1. FePt3Pd12 in P4/mmm, at 2.5 GPa: DFT-r2SCAN magnetization M 0.54 μB/atom
2. plutonium iridium boride (PuIr3B2) in P6/mmm, no. 191, +2.4% equibiaxial strain in (0001): DFT-r2SCAN (remark: doubtful) lowest optical phonon frequency at Γ (imaginary shown as negative) 75.38 cm^-1
3. V-Cr compound V3Cr4 in R-3, no. 148, at 7.5 GPa: DFT-r2SCAN relative volume variation -2.826 %
4. PoSe2 in R-3m, no. 166, +3% uniaxial deformation along [1-100]: M06-2X calculated VBM–CBM gap 2.84 eV
5. Sr6IrO in P-31m: DFT-PBEsol (remark: without LO-TO splitting) highest optical phonon frequency at Γ 213 cm^-1
6. Pb2Cd3S3Se2 in R3m, no. 160: PET-OMat-S (machine-learned potential) E_form -0.52 eV atom⁻¹
7. AlB2-type HfB2: WC E_form -1.06 eV atom⁻¹ [observed: formation enthalpy = -335.98 kJ/mol, or -1.1607 eV/atom (AlB2 type, 298 K)]
8. tantalum tin telluride (Ta2Sn3Te10) in P-3m1, no. 164: rev-vdW-DF2 N(E) within ~0.4 eV of E_F 0.624 states/eV per atom
9. TaCrPt6 in P-6m2: DFT-HSE06 E_form -0.60 eV atom⁻¹
10. BeMg2Se2Te in P3m1: DFT (LDA) hole effective mass m_h* harmonically averaged over directions 0.396 m0
11. NOClF4 in I4cm, no. 108, at 0.5 GPa: HSE06+D3 relative volume variation -2.311 %
12. Ti-Co-Al compound TiCo4Al3 in I4/mmm, no. 139, at 12 GPa: PET-OMat-S (machine-learned potential) mean atomic volume 11.3 Å^3/atom
13. Ti-Ta-Mo compound TiTa2Mo4 in C2/m, no. 12: DFT-PBEsol calculated VBM–CBM gap 0.00 eV
14. NaAs3O4I2 in Amm2, no. 38, at 4 GPa: DFT-HSE06 a-axis length 5.116 Å, cell parameter along the b axis 5.145 Å, unit-cell edge length c 12.41 Å, crystal density 5.753 g/cm3, average nearest-neighbour interatomic distance 2.237 Å, minimum first-shell distance around O 1.931 Å
15. Ti-Rh compound TiRh7 in Fm-3m, no. 225, (110) biaxial strain, ε_∥ = +2%, ε_⊥ = 0: DFT-HSE06 strain energy E_s 21.26 meV per atom, average in-plane normal stress (+ tensile, − compressive) 11.82 GPa
16. GeSc2S2Te2 in Imm2, no. 44, -0.75% uniaxial deformation along [010]: DFT-PBEsol calculated VBM–CBM gap 0.00 eV
17. TiMnAs in P-62m, spins 120° order: DFT-PBEsol magnetization M 0.00 μB/atom
18. In2Al3As3Bi2 in Imm2, no. 44: DFT-PBEsol N(E) within ~0.2 eV of E_F 0.073 states/eV per atom
19. hafnium cobalt nickel silicide (Hf2CoNiSi4) in Pm, no. 6: SevenNet-l3i5 (machine-learned potential) E_form -0.61 eV atom⁻¹
20. iridium gallium carbide (Ir3GaC) in Pm-3m, no. 221: DFT-HSE06 calculated VBM–CBM gap 0.00 eV
21. Zr4ZnC2Bi in P-6m2, +1% biaxial strain in the (10-10) plane: MACE-MPA-0 (machine-learned potential) mean atomic volume 18.2 Å^3/atom
22. yttrium palladium selenide (YPd5Se) in P4/mmm, no. 123, constrained to the YPd5Te lattice: DFT-r2SCAN N(E) within ~0.2 eV of E_F 0.524 states/eV per atom
23. ordered Bi2Se1.5Te1.5 in R3m, no. 160, +1.6% uniaxial deformation along [11-20]: r2SCAN+D3(BJ) mean atomic volume 32.0 Å^3/atom
24. MgPtGa in P-62m: WC N(E) within ~0.2 eV of E_F 0.376 states/eV per atom
25. magnesium vanadium oxide (MgV2O6) in P-31m, no. 162: vdW-DF3-opt1 mean atomic volume 10.0 Å^3/atom [observed: MgV2O6 (C2/m): volume = 11.28 Å³/atom (diffraction)]
26. C6H6Br2N2O in P-1: DD-RSH-CAM calculated smallest direct gap 5.431 eV
27. Fe-Pd compound FePd in R-3m, no. 166: MEAM (force field) mean atomic volume 13.7 Å^3/atom
28. Cu2GeSe3 in Cc, no. 9: r2SCAN0 (remark: doubtful) calculated smallest direct gap 1.226 eV [observed: band gap = 0.81 eV (300 K, optical absorption edge)]
29. CuZnHgBSe4 in I-4, no. 82: DFT-r2SCAN mean atomic volume 21.0 Å^3/atom
30. ordered Mg0.25Zn0.75Se in P-4m2, no. 115: SCAN+rVV10 hole effective mass m_h* harmonically averaged over directions 0.343 m0
31. Sc2Mn2Ga2C in C2/m, at 10 GPa: DFT-r2SCAN mean atomic volume 13.5 Å^3/atom
32. Co-Ag compound Co4Ag3 in I4/mmm, no. 139: PET-OMat-S (machine-learned potential) G_H 39.00 GPa, polycrystalline Young's modulus (Hill) 105.6 GPa, C11 174.5 GPa, C12 73.16 GPa, C13 112.6 GPa, C33 141.1 GPa